Calculated properties

Formula & Symmetry & Case & Method & Remark & Result & lab value \\
\hline
ordered MoS0.5Se0.75Te0.75 & P3m1 & neutral sulfur vacancy (V_{S}) (site 2 of 2), vs. pure elements, 36 atoms/cell & PET-OMat-S (machine-learned potential) & doubtful: it includes the strain energy of another functional's geometry & defect formation energy 3.04 eV & - \\
(110)-oriented zinc-blende TlBi surface & - & 9.7 Å slab & r2SCAN meta-GGA & doubtful: the cells may differ in a second way, such as a distortion that only some of them made, so their differences needn't come from the stated change & average nearest-neighbour interatomic distance 2.971 Å & - \\
(10-10)-oriented wurtzite cadmium sulfide surface & P6_3mc & 10.7 Å slab & DFT-LDA & - & E_vac − E_VBM 6.06 eV & CdS (P63mc): ionisation energy = 7.26 eV (photoemission) \\
AgO4I & I-42m & selenium dopant on an iodine site (Se_{I}), site fraction 1/4 & DFT-LDA & doubtful & total spin magnetic moment of the cell 0.000 μB; maximum local spin moment 0.000 μB & - \\
MgZn2O3 & P3m1 & nitrogen dopant on an oxygen site (N_{O}) (next to 3 Mg and 1 Zn), 16.7% N doping & TASK & - & calculated largest Eg near the Fermi energy 0.974 eV; calculated energy of the lowest unoccupied state relative to the highest occupied state 0.000 eV & MgZn2O3 (alloy, P63mc): band gap = 3.99 eV (film, optical transmission) \\
ordered Hf0.5Zr0.5S0.5Se1.5 & Pm & - & SevenNet-l3i5+D3(BJ) (machine-learned potential) & without LO-TO splitting & maximum zone-center phonon frequency (no LO-TO splitting) 318 cm^-1 & - \\
6H-PbI2 & P3m1 & sheet, 2 layers & PBE+D3(BJ) & - & electron affinity χ 3.81 eV & - \\
YOI (yttrium oxyiodide) & P4/nmm & isolated sheet, thickness 1 layer & SevenNet-l3i5+D3(BJ) (machine-learned potential) & - & heat of formation -2.88 eV atom⁻¹ & - \\